Relaxed structures from a DFT study of interstitial Cu in In2O3 (Ia-3)

They can include metastable forms and reference structures, such as a clean host or a free molecule. Learned potentials proposed many of the starting structures, and made any amorphous part.

A periodic cell (CuIn32O48, charge +1), relaxed in r2SCAN with forces of up to 0.12 eV/Å left:
81
Lattice="0 0 -10.1568 0 10.1568 0 10.1568 0 0" pbc="T T T"
In 2.554 7.959 -10.152
O 3.623 1.346 -9.193
O 6.505 3.744 -9.191
O 1.426 6.426 -9.181
O 8.69 8.782 -9.176
Cu 1.237 1.234 -8.926
O 9.222 1.407 -8.832
O 0.967 3.632 -8.815
O 6.049 6.504 -8.815
O 4.123 8.726 -8.802
O 1.332 9.21 -8.754
O 6.427 0.982 -8.738
O 3.745 4.125 -8.747
O 8.819 6.036 -8.733
In 5.078 2.548 -7.962
In 10.151 7.608 -7.948
In 7.962 0.012 -7.611
In 2.202 5.078 -7.614
In 7.264 5.085 -7.619
In 2.971 10.08 -7.54
In 5.103 7.602 -7.262
In 10.083 2.622 -7.191
O 1.348 0.967 -6.534
O 8.788 4.154 -6.467
O 3.741 6.042 -6.507
O 6.428 9.194 -6.506
O 4.127 1.416 -6.419
O 6.042 3.655 -6.422
O 0.973 6.503 -6.416
O 9.194 8.748 -6.425
O 8.726 1.361 -6.041
O 1.418 3.744 -6.037
O 6.511 6.42 -6.044
O 3.696 8.787 -6.008
In 0 0.006 -5.076
In 5.102 0.002 -5.069
In 2.551 2.2 -5.085
In 7.602 2.9 -5.06
In 0.002 5.095 -5.063
In 5.084 5.084 -5.079
In 2.544 7.264 -5.076
In 7.623 7.965 -5.084
O 6.506 1.347 -4.114
O 3.657 3.74 -4.12
O 8.725 6.421 -4.113
O 1.428 8.82 -4.128
O 3.747 0.972 -3.66
O 0.983 1.425 -3.738
O 9.194 3.657 -3.735
O 6.421 4.119 -3.652
O 1.347 6.049 -3.658
O 4.119 6.51 -3.742
O 6.05 8.725 -3.741
O 8.818 9.194 -3.649
In 5.088 2.543 -2.899
In 10.154 7.601 -2.922
In 2.901 5.102 -2.562
In 2.215 10.151 -2.556
In 7.241 10.154 -2.561
In 7.965 5.079 -2.54
In 0.012 2.551 -2.203
In 5.08 7.622 -2.197
O 8.781 0.986 -1.472
O 4.154 3.694 -1.375
O 1.36 4.123 -1.438
O 6.422 6.05 -1.437
O 0.988 8.688 -1.382
O 3.738 9.194 -1.415
O 6.035 1.429 -1.341
O 9.194 6.514 -1.344
O 8.749 3.738 -0.97
O 3.658 6.425 -0.969
O 6.513 8.819 -0.968
O 1.409 1.329 -0.95
In 9.967 9.964 -0.199
In 2.619 2.971 -0.08
In 5.085 0.002 0
In 7.611 2.213 -0.011
In 0.005 5.087 -0.006
In 5.097 5.098 -0.004
In 7.6 7.241 -0.008

A periodic cell (CuIn32O48, charge +3, atomic moments summing to 1.9 μB), relaxed in r2SCAN:
81
Lattice="0 0 -10.1568 0 10.1568 0 10.1568 0 0" pbc="T T T"
In 10.152 0.043 -10.153
In 0.043 5.079 -10.153
O 3.634 1.36 -9.194
O 6.484 3.771 -9.222
O 1.443 6.416 -9.181
O 8.578 8.777 -9.046
O 4.052 8.746 -8.85
O 9.179 1.442 -8.816
O 0.97 3.668 -8.808
O 6.191 6.658 -8.776
O 1.307 9.222 -8.751
O 6.382 1.024 -8.746
O 3.761 4.155 -8.745
O 8.778 6.188 -8.581
In 5.029 2.555 -7.967
In 0.196 7.642 -7.916
In 2.868 0.035 -7.637
In 7.914 0.195 -7.591
In 7.32 4.881 -7.643
In 2.21 5.041 -7.597
Cu 7.617 7.616 -7.617
In 0.049 2.521 -7.266
In 4.881 7.591 -7.318
O 6.456 9.044 -6.653
O 1.317 0.921 -6.488
O 8.852 4.052 -6.487
O 3.771 6.011 -6.483
O 9.043 8.574 -6.458
O 4.107 1.408 -6.425
O 6.055 3.634 -6.418
O 1.026 6.486 -6.384
O 6.656 6.456 -6.188
O 3.635 8.816 -6.053
O 8.75 1.305 -6.012
O 1.444 3.716 -6.039
In 2.533 2.178 -5.059
In 5.082 5.033 -5.081
In 0.026 5.051 -5.051
In 5.034 10.154 -5.08
In 7.637 2.866 -5.042
In 2.556 7.266 -5.029
In 10.153 10.153 -5.034
In 7.59 7.915 -4.881
O 6.488 1.316 -4.154
O 3.657 3.727 -4.119
O 8.746 6.383 -4.053
O 1.408 8.807 -4.107
O 4.156 6.487 -3.76
O 6.01 8.75 -3.77
O 3.726 0.959 -3.656
O 0.959 1.42 -3.727
O 9.195 3.634 -3.718
O 6.425 4.106 -3.669
O 1.361 6.04 -3.635
O 8.815 9.18 -3.635
In 5.06 2.532 -2.898
In 0.035 7.596 -2.868
In 7.266 0.048 -2.555
In 2.178 0.017 -2.532
In 7.968 5.028 -2.522
In 2.899 5.059 -2.546
In 0.018 2.544 -2.179
In 5.042 7.636 -2.209
O 8.809 0.97 -1.408
O 6.04 1.442 -1.359
O 4.118 3.656 -1.35
O 1.351 4.117 -1.421
O 6.419 6.053 -1.442
O 3.717 9.193 -1.442
O 9.224 6.483 -1.307
O 0.921 8.746 -1.317
O 1.42 1.349 -0.958
O 3.67 6.426 -0.97
O 6.488 8.85 -1.025
O 8.746 3.76 -0.924
In 7.645 7.318 -0.197
In 5.051 0.025 -0.025
In 7.597 2.21 -0.035
In 2.545 2.898 -0.018
In 5.081 5.08 -0.044
In 2.521 7.967 -0.048

A periodic cell (CuIn32O48, charge +2, atomic moments summing to 1 μB), relaxed in r2SCAN with forces of up to 0.20 eV/Å left:
81
Lattice="0 0 -10.1568 0 10.1568 0 10.1568 0 0" pbc="T T T"
In 0.026 5.093 -10.148
O 3.647 1.353 -9.198
O 6.476 3.733 -9.217
O 1.424 6.43 -9.18
O 8.698 8.822 -9.135
O 9.197 1.467 -8.826
O 0.954 3.68 -8.807
O 6.095 6.532 -8.8
O 4.084 8.732 -8.84
O 1.356 9.236 -8.768
O 6.408 0.99 -8.738
O 3.74 4.136 -8.739
O 8.736 6.221 -8.575
In 5.041 2.539 -7.972
In 0.177 7.689 -7.928
In 2.889 0.024 -7.631
In 7.977 0.164 -7.605
In 7.257 4.912 -7.627
In 2.19 5.052 -7.602
Cu 7.617 7.618 -7.616
In 0.036 2.538 -7.259
In 4.9 7.544 -7.306
O 6.498 9.013 -6.658
O 1.338 0.94 -6.495
O 8.827 4.088 -6.496
O 3.722 5.997 -6.467
O 4.124 1.395 -6.425
O 6.038 3.61 -6.407
O 0.993 6.501 -6.394
O 9.139 8.7 -6.434
O 6.536 6.412 -6.098
O 3.654 8.803 -6.055
O 8.758 1.343 -6.017
O 1.432 3.723 -6.036
In 2.54 2.178 -5.069
In 5.082 5.043 -5.065
In 0.015 5.058 -5.059
In 5.052 10.14 -5.085
In 7.631 2.873 -5.045
In 2.546 7.263 -5.033
In 0.004 10.153 -5.047
In 7.607 7.923 -4.928
O 6.492 1.31 -4.154
O 3.653 3.722 -4.113
O 8.744 6.392 -4.068
O 1.421 8.81 -4.105
O 6.026 8.745 -3.766
O 3.733 0.951 -3.663
O 0.966 1.423 -3.729
O 9.192 3.645 -3.719
O 6.422 4.091 -3.651
O 4.135 6.489 -3.744
O 1.348 6.037 -3.64
O 8.82 9.175 -3.627
In 5.06 2.523 -2.894
In 0.03 7.601 -2.867
In 7.272 0.036 -2.555
In 2.188 0.015 -2.535
In 7.963 5.039 -2.523
In 2.889 5.061 -2.543
In 0.017 2.552 -2.184
In 5.047 7.633 -2.209
O 6.414 6.058 -1.45
O 8.812 0.985 -1.426
O 6.043 1.432 -1.358
O 1.344 4.125 -1.414
O 3.728 9.197 -1.438
O 4.111 3.652 -1.348
O 9.207 6.487 -1.31
O 0.943 8.744 -1.333
O 1.425 1.354 -0.964
O 3.656 6.422 -0.974
O 6.491 8.841 -1.009
O 8.743 3.766 -0.923
In 7.625 7.31 -0.147
In 5.063 0.017 -0.02
In 10.151 0.032 -0.013
In 7.605 2.204 -0.032
In 2.537 2.898 -0.007
In 5.073 5.08 -0.032
In 2.532 7.97 -0.044

A periodic cell (CuIn32O48, charge +3, atomic moments summing to 1.9 μB), relaxed in r2SCAN with forces of up to 0.15 eV/Å left:
81
Lattice="0 0 -10.1568 0 10.1568 0 10.1568 0 0" pbc="T T T"
In 7.575 2.16 -10.155
In 2.54 2.898 -10.152
In 10.147 0.024 -10.145
In 7.558 7.324 -10.126
In 2.656 8.114 -10.032
In 9.857 4.814 -9.883
O 1.323 6.417 -9.342
O 3.634 1.365 -9.206
O 6.497 3.762 -9.216
O 8.733 8.834 -9.211
O 9.186 1.46 -8.827
O 0.982 3.625 -8.762
O 3.716 4.146 -8.758
O 5.972 6.519 -8.842
O 4.162 8.816 -8.773
O 6.404 0.992 -8.73
O 8.733 6.098 -8.697
O 1.344 9.203 -8.728
In 5.067 2.559 -7.971
In 10.123 7.657 -7.961
In 7.941 0.03 -7.624
In 2.887 0.057 -7.594
In 2.207 5.062 -7.585
In 7.198 5.088 -7.605
In 5.071 7.647 -7.256
In 10.127 2.537 -7.225
O 1.327 0.995 -6.512
O 8.799 4.147 -6.528
O 3.716 6.076 -6.499
O 6.404 9.217 -6.524
O 4.1 1.458 -6.43
O 6.029 3.664 -6.434
O 0.977 6.517 -6.442
O 9.177 8.751 -6.431
O 8.705 1.364 -6.057
O 6.485 6.444 -6.062
O 1.403 3.774 -6.003
O 3.637 8.848 -6.044
In 5.078 0.037 -5.105
In 10.138 0.047 -5.12
In 2.529 2.19 -5.098
In 7.597 2.902 -5.098
In 5.093 5.096 -5.114
In 10.118 5.106 -5.092
In 2.547 7.325 -5.082
In 7.569 8.004 -5.123
O 3.697 3.708 -4.189
O 6.498 1.363 -4.127
O 8.698 6.46 -4.11
O 1.39 8.84 -4.12
O 6.019 8.753 -3.757
O 3.732 0.978 -3.663
O 0.961 1.433 -3.742
O 9.186 3.69 -3.745
O 6.406 4.135 -3.663
O 4.095 6.505 -3.747
O 8.751 9.278 -3.723
O 1.305 6.096 -3.483
In 10.011 7.769 -3.023
In 5.097 2.528 -2.913
In 2.987 4.966 -2.684
In 2.211 0.014 -2.572
In 7.23 0.031 -2.557
In 7.936 5.081 -2.569
In 10.099 2.515 -2.237
In 5.056 7.662 -2.236
O 8.814 0.935 -1.428
O 6.036 1.442 -1.355
O 4.085 3.663 -1.374
O 6.417 6.095 -1.428
O 3.726 9.21 -1.415
O 1.301 4.292 -1.348
O 9.337 6.441 -1.325
O 0.986 8.556 -1.335
Cu 1.211 6.34 -1.24
O 1.4 1.376 -1.005
O 8.667 3.696 -1.011
O 3.425 6.421 -1.008
O 6.476 8.832 -0.987
In 5.09 0.052 -0.006
In 5.058 5.082 -0.018

A periodic cell (CuIn32O48, charge +2, atomic moments summing to 1 μB), relaxed in r2SCAN with forces of up to 0.15 eV/Å left:
81
Lattice="0 0 -10.1568 0 10.1568 0 10.1568 0 0" pbc="T T T"
In 7.648 7.275 -10.152
In 7.619 2.179 -10.113
In 5.125 5.088 -10.121
In 2.574 7.987 -10.14
In 0.029 10.14 -10.115
In 5.115 10.152 -10.138
O 3.681 1.338 -9.185
O 6.521 3.737 -9.187
O 1.45 6.404 -9.233
O 8.748 8.817 -9.178
O 9.225 1.431 -8.798
O 1.025 3.665 -8.798
O 6.076 6.521 -8.808
O 4.143 8.731 -8.805
O 6.447 0.965 -8.711
O 3.757 4.105 -8.724
O 8.848 6.036 -8.729
O 1.374 9.187 -8.717
In 5.115 2.538 -7.966
In 0.016 7.639 -8.008
In 7.991 0.002 -7.606
In 2.244 5.113 -7.633
In 7.257 5.088 -7.645
In 2.929 10.141 -7.626
In 0.021 2.53 -7.261
In 5.114 7.628 -7.267
O 8.8 4.088 -6.564
O 1.396 1.004 -6.504
O 3.765 6.043 -6.485
O 1.015 6.544 -6.473
O 6.449 9.197 -6.502
O 4.186 1.393 -6.441
O 6.059 3.66 -6.411
O 9.233 8.725 -6.41
O 8.776 1.346 -6.029
O 6.555 6.425 -6.038
O 3.682 8.82 -6.037
O 1.374 3.785 -5.825
In 9.908 5.336 -5.323
In 0.04 0.007 -5.081
In 2.678 2.109 -5.137
In 7.622 2.865 -5.086
In 5.126 5.092 -5.073
In 2.585 7.288 -5.082
In 7.625 8.021 -5.078
In 5.123 10.142 -5.069
O 6.527 1.342 -4.096
O 3.653 3.743 -4.094
O 8.712 6.482 -4.073
O 1.448 8.805 -4.085
O 9.245 3.69 -3.754
Cu 1.233 3.937 -3.781
O 1.01 1.515 -3.73
O 1.368 5.974 -3.712
O 4.159 6.54 -3.727
O 6.078 8.74 -3.727
O 3.773 0.96 -3.648
O 6.451 4.103 -3.646
O 8.856 9.232 -3.646
In 5.11 2.533 -2.86
In 0.011 7.65 -2.855
In 2.236 0.011 -2.514
In 7.98 5.074 -2.517
In 3.079 5.193 -2.455
In 7.275 10.15 -2.527
In 5.137 7.653 -2.168
In 10.037 2.396 -2.115
O 1.341 4.085 -1.685
O 8.789 0.895 -1.352
O 6.449 6.043 -1.415
O 3.768 9.203 -1.412
O 6.064 1.432 -1.324
O 4.13 3.671 -1.316
O 9.23 6.483 -1.345
O 1 8.746 -1.329
O 8.763 3.709 -0.952
O 6.538 8.817 -0.952
O 1.421 1.355 -0.948
O 3.73 6.463 -0.91
In 2.585 2.858 -0.003
In 0.022 5.07 -0.012

A periodic cell (CuIn32O48, charge +1), relaxed in r2SCAN:
81
Lattice="0 0 -10.1568 0 10.1568 0 10.1568 0 0" pbc="T T T"
In 2.525 2.86 -10.15
In 7.667 2.139 -10.109
In 4.881 5.265 -9.938
O 3.663 1.337 -9.194
O 6.471 3.755 -9.225
O 1.434 6.416 -9.19
O 8.732 8.811 -9.195
O 9.209 1.399 -8.802
O 0.96 3.646 -8.817
O 6.067 6.547 -8.782
O 4.109 8.718 -8.821
O 6.432 0.96 -8.735
O 3.698 4.086 -8.679
O 8.816 6.044 -8.748
O 1.334 9.188 -8.733
In 5.091 2.522 -7.962
In 0 7.616 -7.964
In 2.163 5.082 -7.595
In 7.292 5.078 -7.612
In 7.97 10.14 -7.612
In 2.88 10.152 -7.629
In 10.155 2.532 -7.272
In 5.072 7.628 -7.243
O 1.336 0.959 -6.517
O 8.824 4.105 -6.506
O 3.745 6.032 -6.503
O 6.423 9.18 -6.513
O 4.112 1.415 -6.432
O 6.063 3.649 -6.421
O 0.973 6.512 -6.421
O 9.191 8.728 -6.424
O 1.426 3.73 -6.051
O 3.643 8.808 -6.057
O 8.727 1.338 -6.045
O 6.51 6.409 -6.035
In 2.518 2.174 -5.109
In 7.626 2.876 -5.072
In 0.025 5.075 -5.1
In 5.089 5.065 -5.073
In 2.549 7.266 -5.077
In 7.622 7.968 -5.09
In 5.08 10.13 -5.112
In 10.156 10.153 -5.087
O 8.782 6.449 -4.159
O 6.487 1.328 -4.132
O 3.654 3.703 -4.124
O 1.429 8.812 -4.124
O 6.049 8.727 -3.75
O 3.698 0.9 -3.71
O 0.961 1.422 -3.743
O 9.211 3.661 -3.749
O 1.355 6.037 -3.657
O 4.117 6.477 -3.731
O 8.816 9.192 -3.657
O 6.429 4.099 -3.597
In 4.983 2.415 -2.972
In 0.029 7.636 -2.904
In 8.082 5.154 -2.618
In 2.885 5.055 -2.549
In 2.177 10.143 -2.545
In 7.275 10.152 -2.549
In 10.156 2.528 -2.2
In 5.078 7.62 -2.211
O 8.81 0.961 -1.421
O 6.031 1.432 -1.354
Cu 6.241 3.922 -1.35
O 1.347 4.095 -1.425
O 6.428 6.035 -1.421
O 9.219 6.513 -1.36
O 3.736 9.19 -1.435
O 4.12 3.646 -1.336
O 0.966 8.733 -1.345
O 1.421 1.329 -0.974
O 8.722 3.733 -0.966
O 3.621 6.441 -0.977
O 6.502 8.806 -0.98
In 0.011 5.074 0
In 7.635 7.273 -0.016
In 2.518 7.989 -0.001
In 0.001 10.143 -0.005
In 5.079 10.143 -0.002

A periodic cell (CuIn32O48, charge +1), relaxed in r2SCAN:
81
Lattice="0 0 -10.1568 0 10.1568 0 10.1568 0 0" pbc="T T T"
O 3.65 1.343 -9.194
O 6.484 3.727 -9.209
O 1.447 6.417 -9.19
O 8.728 8.808 -9.167
O 9.189 1.446 -8.817
O 0.975 3.654 -8.814
O 6.075 6.512 -8.804
O 4.095 8.733 -8.822
O 1.352 9.211 -8.751
O 6.411 0.984 -8.734
O 3.743 4.121 -8.736
O 8.809 6.069 -8.726
In 5.054 2.537 -7.966
In 0.114 7.639 -7.961
In 2.881 0.017 -7.622
In 7.958 0.112 -7.595
In 7.277 4.964 -7.639
In 2.197 5.058 -7.612
Cu 7.617 7.617 -7.617
In 0.024 2.539 -7.267
In 4.963 7.594 -7.273
O 1.335 0.956 -6.498
O 8.823 4.093 -6.499
O 3.725 6.022 -6.483
O 6.425 9.164 -6.508
O 4.103 1.422 -6.42
O 6.046 3.63 -6.417
O 0.983 6.499 -6.412
O 9.159 8.721 -6.43
O 6.506 6.425 -6.067
O 8.751 1.349 -6.024
O 1.428 3.733 -6.04
O 3.63 8.816 -6.044
In 5.06 0.003 -5.077
In 2.534 2.19 -5.068
In 7.623 2.878 -5.058
In 0.003 5.073 -5.074
In 5.077 5.059 -5.073
In 2.536 7.267 -5.053
In 0.002 10.155 -5.061
In 7.592 7.958 -4.964
O 6.497 1.335 -4.119
O 3.653 3.731 -4.111
O 8.733 6.41 -4.094
O 1.419 8.813 -4.105
O 3.731 0.965 -3.654
O 0.965 1.422 -3.732
O 9.194 3.65 -3.735
O 6.42 4.103 -3.655
O 1.343 6.038 -3.65
O 4.12 6.497 -3.741
O 6.023 8.75 -3.725
O 8.816 9.187 -3.631
In 5.069 2.533 -2.885
In 0.019 7.61 -2.88
In 2.191 0.007 -2.535
In 7.267 0.024 -2.537
In 2.886 5.069 -2.542
In 7.967 5.052 -2.539
In 0.008 2.543 -2.192
In 5.058 7.622 -2.197
O 8.814 0.973 -1.422
O 1.346 4.111 -1.424
O 6.418 6.045 -1.446
O 9.212 6.483 -1.352
O 3.734 9.194 -1.427
O 6.04 1.427 -1.342
O 4.112 3.654 -1.345
O 0.958 8.736 -1.336
O 1.425 1.346 -0.966
O 8.737 3.741 -0.958
O 3.658 6.42 -0.972
O 6.501 8.822 -0.983
In 7.643 7.275 -0.113
In 0 0.018 -0.004
In 5.075 0.002 -0.003
In 7.611 2.198 -0.019
In 2.544 2.886 -0.009
In 0.018 5.073 0
In 5.076 5.078 -0.016
In 2.54 7.966 -0.024

A periodic cell (CuIn32O48, charge +3, atomic moments summing to 1.9 μB), relaxed in r2SCAN with forces of up to 0.16 eV/Å left:
81
Lattice="0 0 -10.1568 0 10.1568 0 10.1568 0 0" pbc="T T T"
In 5.086 10.14 -10.15
O 3.466 1.327 -9.157
O 6.497 3.737 -9.18
O 1.423 6.439 -9.163
O 8.69 8.758 -9.16
Cu 1.249 1.245 -8.916
O 9.354 1.345 -8.84
O 1.005 3.468 -8.834
O 3.746 4.117 -8.751
O 6.058 6.504 -8.814
O 4.106 8.722 -8.796
O 1.323 9.351 -8.816
O 6.439 1 -8.741
O 8.837 5.998 -8.74
In 5.078 2.568 -7.931
In 10.122 7.579 -7.933
In 2.231 5.077 -7.595
In 7.253 5.093 -7.611
In 7.957 10.144 -7.6
In 3.018 10.029 -7.483
In 5.119 7.589 -7.255
In 10.029 2.679 -7.147
O 1.329 1.005 -6.697
O 3.754 6.039 -6.505
O 6.427 9.198 -6.505
O 4.117 1.411 -6.418
O 6.041 3.658 -6.409
O 8.77 4.184 -6.444
O 0.983 6.496 -6.425
O 9.208 8.754 -6.425
O 8.724 1.366 -6.057
O 1.411 3.744 -6.046
O 6.518 6.424 -6.041
O 3.719 8.768 -5.978
In 5.113 0.001 -5.053
In 10.141 0.012 -5.078
In 2.568 2.23 -5.085
In 5.099 5.098 -5.064
In 2.551 7.251 -5.069
In 7.62 7.964 -5.074
In 7.591 2.907 -5.045
In 0.002 5.109 -5.05
O 1.423 8.836 -4.165
O 6.506 1.347 -4.106
O 3.658 3.753 -4.123
O 8.725 6.427 -4.111
O 3.738 0.982 -3.666
O 1 1.421 -3.723
O 9.198 3.657 -3.736
O 1.348 6.057 -3.658
O 4.122 6.518 -3.737
O 6.053 8.724 -3.736
O 6.426 4.121 -3.644
O 8.82 9.208 -3.643
In 5.094 2.551 -2.911
In 10.149 7.598 -2.942
In 2.908 5.118 -2.574
In 2.23 10.121 -2.583
In 7.22 10.149 -2.563
In 7.965 5.089 -2.543
In 10.145 2.562 -2.207
In 5.09 7.62 -2.198
O 8.758 1.002 -1.474
O 4.184 3.718 -1.394
O 1.367 4.105 -1.44
O 6.427 6.051 -1.438
O 1.003 8.689 -1.405
O 3.739 9.207 -1.408
O 5.998 1.423 -1.326
O 9.209 6.519 -1.342
O 8.755 3.738 -0.956
O 3.658 6.426 -0.965
O 6.52 8.82 -0.953
O 1.348 1.322 -0.81
In 9.881 9.881 -0.281
In 2.679 3.017 -0.133
In 7.58 2.23 -0.042
In 0.013 5.085 -0.022
In 5.111 5.113 -0.005
In 7.6 7.22 -0.013
In 2.563 7.956 -0.018

A periodic cell (CuIn64O96, charge +1), relaxed in r2SCAN:
161
Lattice="-10.1568 -10.1568 0 -10.1568 0 -10.1568 0 -10.1568 -10.1568" pbc="T T T"
O -11.628 -11.535 -19.332
Cu -19.087 -19.089 -19.087
O -14.27 -13.815 -18.967
O -16.577 -16.196 -18.904
In -13.042 -15.241 -17.769
In -12.358 -10.15 -17.766
In -15.239 -12.697 -17.431
In -10.238 -7.54 -17.349
O -16.578 -14.274 -16.664
O -13.893 -11.126 -16.662
O -8.813 -9.198 -16.693
O -16.196 -18.905 -16.576
O -14.275 -16.664 -16.578
O -11.127 -11.571 -16.585
O -18.904 -16.577 -16.196
O -13.814 -13.894 -16.206
O -11.591 -8.799 -16.198
In -12.697 -17.431 -15.239
In -15.235 -15.235 -15.235
In -17.769 -13.041 -15.241
In -12.701 -12.355 -15.235
In -10.159 -10.16 -15.236
In -7.616 -7.963 -15.239
In -10.156 -5.065 -15.218
O -13.815 -18.966 -14.269
O -16.664 -16.578 -14.274
O -11.582 -13.893 -14.269
O -8.733 -11.499 -14.276
O -13.811 -8.822 -14.268
O -11.126 -16.662 -13.894
O -16.206 -13.814 -13.895
O -14.27 -11.582 -13.894
O -9.189 -8.733 -13.91
O -11.127 -6.505 -13.895
O -13.894 -16.206 -13.814
O -18.967 -14.269 -13.815
O -8.823 -14.268 -13.81
O -11.501 -11.125 -13.817
O -6.42 -9.189 -13.815
In -15.241 -17.769 -13.041
In -10.162 -12.694 -13.041
In -17.431 -15.239 -12.697
In -12.355 -15.235 -12.701
In -13.042 -10.161 -12.694
In -7.961 -10.16 -12.7
In -2.92 -10.162 -12.72
In -12.354 -5.085 -12.693
In -10.15 -17.766 -12.359
In -15.235 -12.701 -12.355
In -5.085 -12.693 -12.354
In -10.158 -7.621 -12.355
O -11.536 -19.332 -11.628
O -8.8 -16.197 -11.592
O -13.894 -14.27 -11.582
O -16.586 -11.128 -11.571
O -6.418 -11.126 -11.584
O -11.503 -9.188 -11.583
O -8.819 -6.047 -11.585
O -11.126 -13.817 -11.5
O -19.332 -11.629 -11.535
O -9.188 -11.583 -11.502
O -14.277 -8.732 -11.499
O -4.117 -8.731 -11.5
O -6.051 -6.503 -11.501
O -11.127 -3.646 -11.499
O -11.571 -16.586 -11.128
O -16.662 -13.894 -11.126
O -6.506 -13.895 -11.127
O -13.818 -11.5 -11.125
O -3.646 -11.499 -11.126
O -8.736 -8.818 -11.134
O -11.585 -6.419 -11.127
In -7.542 -17.348 -10.239
In -10.16 -15.235 -10.159
In -5.066 -15.218 -10.156
In -12.695 -13.041 -10.161
In -7.621 -12.355 -10.158
In -15.238 -10.158 -10.16
In -10.16 -10.159 -10.16
In -5.079 -10.159 -10.156
In -12.701 -7.961 -10.16
In -2.55 -7.949 -10.164
In -7.621 -7.278 -10.16
In -10.157 -5.079 -10.159
In -5.083 -5.081 -10.162
In -12.72 -2.92 -10.162
In -17.766 -12.359 -10.149
O -8.733 -13.909 -9.189
O -11.584 -11.502 -9.188
O -16.698 -8.813 -9.197
O -6.502 -8.818 -9.19
O -13.816 -6.42 -9.189
O -3.656 -6.418 -9.19
O -8.738 -3.724 -9.183
O -9.199 -16.691 -8.813
O -14.269 -13.811 -8.822
O -16.197 -11.591 -8.799
O -6.046 -11.585 -8.819
O -0.944 -8.753 -8.829
O -11.135 -8.736 -8.818
O -9.19 -6.502 -8.819
O -8.828 -0.949 -8.751
O -11.5 -14.275 -8.732
O -8.818 -11.133 -8.735
O -13.912 -9.188 -8.733
O -3.722 -9.182 -8.738
O -6.422 -6.048 -8.737
O -11.5 -4.117 -8.731
In -10.16 -12.7 -7.961
In -15.24 -7.616 -7.963
In -5.084 -7.619 -7.963
In -10.164 -2.551 -7.95
In -7.964 -15.238 -7.616
In -12.356 -10.158 -7.621
In -7.278 -10.16 -7.621
In -7.963 -5.085 -7.619
In -2.899 -5.072 -7.625
In -17.349 -10.24 -7.539
In -10.16 -7.621 -7.279
In -5.06 -2.563 -7.264
O -13.895 -11.127 -6.505
O -8.819 -9.19 -6.502
O -11.502 -6.052 -6.503
O -1.374 -6.005 -6.469
O -6.424 -4.115 -6.505
O -9.19 -13.815 -6.42
O -11.127 -11.584 -6.418
O -6.049 -8.737 -6.422
O -4.115 -6.504 -6.424
O -9.191 -3.656 -6.418
O -6.503 -11.501 -6.052
O -11.585 -8.819 -6.047
O -8.737 -6.422 -6.049
O -3.652 -3.744 -6.043
O -6.469 -1.375 -6.004
In -12.693 -12.354 -5.085
In -15.218 -10.156 -5.065
In -10.16 -10.156 -5.079
In -5.08 -10.162 -5.083
In -7.62 -7.963 -5.085
In -2.563 -7.264 -5.06
In -10.162 -5.083 -5.08
In -5.083 -5.083 -5.083
In -7.626 -2.9 -5.072
O -8.732 -11.5 -4.117
O -6.505 -6.424 -4.115
O -1.436 -3.743 -4.11
O -6.418 -9.19 -3.657
O -9.183 -8.738 -3.724
O -3.744 -6.044 -3.652
O -6.044 -3.653 -3.744
O -4.111 -1.436 -3.743
O -11.499 -11.126 -3.645
In -10.163 -12.72 -2.92
In -5.073 -7.625 -2.899
In -7.95 -10.164 -2.551
In -7.264 -5.06 -2.563
O -6.005 -6.469 -1.374
O -3.743 -4.111 -1.436
O -8.752 -8.828 -0.949
In -0.202 -0.202 -0.202
